{"formula": "A-type lanthanum oxide", "case": "applied [0001]–[11-20] shear of +3.6%", "experimental value": "La2O3 (C-form, Ia-3): optical gap = 5.6 eV (film, onset of strong absorption, UV absorption edge)", "xc": "HSE", "theoretical smallest direct gap [eV]": 5.398}
{"formula": "LiAuAs2", "sg": "C2/m, no. 12", "xc": "r2SCANh", "theoretical smallest direct gap [eV]": 1.679}
{"formula": "Ba2AgAuO4", "sg": "C2/m", "xc": "HSE", "theoretical smallest direct gap [eV]": 2.695, "hole mass (harmonic mean over directions) [m_e]": 1.110, "shear modulus (Hill average) [GPa]": 24.35, "Young's modulus (Hill average) [GPa]": 66.19, "Poisson's ratio (Hill average)": 0.359, "longitudinal speed of sound in a polycrystal [km/s]": 3.846}
{"formula": "BaLa2O4", "sg": "Cmcm", "xc": "GW (G₀W₀@r2SCAN)", "theoretical smallest direct gap [eV]": 4.074}
{"formula": "In2GaAlAs4", "sg": "Amm2, no. 38", "xc": "HISS+SOC", "theoretical smallest direct gap [eV]": 1.173}
{"formula": "Bi3S3O2", "sg": "I4/mmm, no. 139", "case": "+3% axial strain in the [100] direction", "xc": "HSE06+D3(BJ)", "theoretical smallest direct gap [eV]": 0.516, "energy relative to the unstrained cell [meV/atom]": 5.855, "uniaxial stress, positive in tension [GPa]": 3.164}
{"formula": "delafossite ScCuO2", "sg": "R-3m, no. 166", "experimental value": "optical gap = 3.88 eV (3-layer polytype, powder, UV-vis absorption spectra)", "xc": "HSE", "theoretical smallest direct gap [eV]": 3.687}
{"formula": "InGaAl2N4", "sg": "C2/m, no. 12", "case": "under 8 GPa", "xc": "PBE0", "theoretical smallest direct gap [eV]": 4.564}
{"formula": "ScZrTaO6", "sg": "P42nm", "case": "-2.4% biaxial strain in the (001) plane", "xc": "HSE", "theoretical smallest direct gap [eV]": 5.116, "mean in-plane stress, positive in tension [GPa]": -9.376}
{"formula": "ferroelectric LiTaO3", "sg": "R3c", "case": "+1.6% biaxial strain in the (10-10) plane", "experimental value": "unstrained LiTaO3 (R3c): smallest direct gap = 4.9 eV (298 K)", "xc": "HSE", "theoretical smallest direct gap [eV]": 5.316}
{"formula": "MgGa2GeN4", "sg": "I-42m, no. 121", "xc": "DD-PBE0", "theoretical smallest direct gap [eV]": 3.550}
{"formula": "In5P4As", "sg": "I-4m2, no. 119", "xc": "HSE", "theoretical smallest direct gap [eV]": 1.146}